Calculated properties

Formula, Symmetry, experimental value, Method, Theoretical bandgap energy [eV]
AlF₄H₂NaSr, #143, -, HSE06, 4.90
KLaMgO₆Te, #82, -, HSE06, 4.53
CaCdO2, P4/mmm, "Cd0.5Ca0.5O (alloy, Fm-3m): optical gap 2.83 eV", HSE06, 1.79
Mo5CuZn3Al11, C2, -, r2SCAN, 0.00
Al₂B₄W₅, #71, -, r2SCAN, 0.00
CaF₂KNSr, #160, -, r2SCAN, 2.00
Cs4Rb2MgV2PoO8, I-4, -, r2SCAN, 2.19
Al₃CoO₆, #148, -, r2SCAN, 2.45
AgZn7Al7GeP8S8, R3m, -, r²SCANh, 1.57
SrW6O12, R-3, -, HSE06, 2.84
AlCsTe₂, #15, -, an optimally tuned hybrid with spin-orbit coupling, 3.64
O₆Si₂Sn, #15, -, r2SCAN, 4.09
BaCuLaO₆Ti, #123, -, r²SCAN+U, 0.00
LiAgZnSiO4, Pc, -, HSE06, 3.09
FO₃₅Pb₁₂TcTi₁₁, #42, -, HSEsol, 2.27
Cd₂Cl₆Ru, #148, -, HSE06, 3.12